Simulation summary

Within MACE-MPA-0+D3(BJ) (machine-learned potential), C10H18Br2N4Se2Sn [P-1] is found to have a volume of 12.6 A^3/atom.

tetragonal AlWTi2 [No. 123] was studied in SCAN, where its volume equals 15.9 A^3/atom.

Within PET-OMat-S (machine-learned potential), orthorhombic ordered Mg0.75Zn0.25O [No. 65] is found to have a volume of 9.8 A^3/atom.

Within N12, ScNi2Si3 [I4/mmm] is found to have a volume of 13.6 A^3/atom.

trigonal CuAgCl6 [No. 149] was studied in DFT (LDA), where its volume equals 19.4 A^3/atom.

Within DFT-PBEsol, orthorhombic ordered ScSn0.75Ge0.25 [No. 25] (uniaxial [001] strain of -3%) is found to have a volume of 21.4 A^3/atom.

tetragonal CoRu4Hf5 [No. 123] was studied in DFT-r2SCAN, where its volume equals 16.5 A^3/atom.

Within PET-OMAD-S (machine-learned potential), trigonal ordered Cd0.75Zn0.25S0.75Te0.25 [No. 156] (at p = 1 GPa) is found to have a volume of 25.0 A^3/atom.

Within MACE-MPA-0 (machine-learned potential), monoclinic SnCo4Nb8Sb3 [No. 8] is found to have a volume of 17.5 A^3/atom.

monoclinic Ga3In3S2Te4 [No. 8] was studied in MACE-MPA-0+D3(BJ) (machine-learned potential), where its volume equals 30.1 A^3/atom.

Within GFN1-xTB (tight binding), tetragonal ordered Sn0.5Si6.5Pb [No. 111] is found to have a volume of 24.6 A^3/atom.

Within rev-vdW-DF2, triclinic CF5NS2 [No. 2] is found to have a volume of 15.2 A^3/atom. In the lab, it shows a volume of 15.72 Å³/atom (diffraction).

Within DFT-PBEsol, orthorhombic Bi2Se3 [Pnma] (-1.5% uniaxial strain along [010]) is found to have a volume of 27.3 A^3/atom. Measurements on unstrained Bi2Se3 (Pnma) find a volume of 28.11 Å³/atom (diffraction).

Within DFT-r2SCAN, Ag4Tl4S6TeSe [P1] (+2.4% uniaxial strain along [001]) is found to have a volume of 27.3 A^3/atom.

Within DFT-HSE06, orthorhombic Hg4AuAgZr2 [No. 38] is found to have a volume of 20.3 A^3/atom.

Within DFT-r2SCAN, orthorhombic Pt3Ti3GeSi2 [No. 44] is found to have a volume of 17.1 A^3/atom.

ZrRh6Au2 [Immm] was studied in PET-MAD-S 1.6 (machine-learned potential), where its volume equals 15.2 A^3/atom.

rhombohedral Cr3Cu2SbSe8 [No. 166] (spin-parallel state) was studied in DFT-r2SCAN, where its volume equals 21.1 A^3/atom.

cubic TiNaCs2Cl6 [No. 225] was studied in DFT-r2SCAN, where its volume equals 28.1 A^3/atom.

Within SevenNet-0 (machine-learned potential), lithium niobate-type magnesium titanate (uniaxial [1-100] strain of +0.75%) is found to have a volume of 10.6 A^3/atom. Experiment gives unstrained MgTiO3 (R-3) a volume of 10.26 Å³/atom (diffraction).

MnFeCo4Ga2 [R-3m] (R-3m order with 50% unlike pairs) was studied in DFT-r2SCAN, where its volume equals 11.6 A^3/atom.

tetragonal In4Ir5Hf [No. 123] was studied in OFR2, where its volume equals 16.7 A^3/atom.

cubic Cu4AgDy [No. 216] (biaxial ε_∥ = -1%, (111) plane) was studied in PET-OMat-S (machine-learned potential), where its volume equals 15.0 A^3/atom.

Within r²SCAN+D3(BJ), orthorhombic AgF2 (silver(II) fluoride) [No. 71] is found to have a volume of 13.7 A^3/atom. In experiments on AgF2 (Pbca), the volume is 13.80 Å³/atom (diffraction).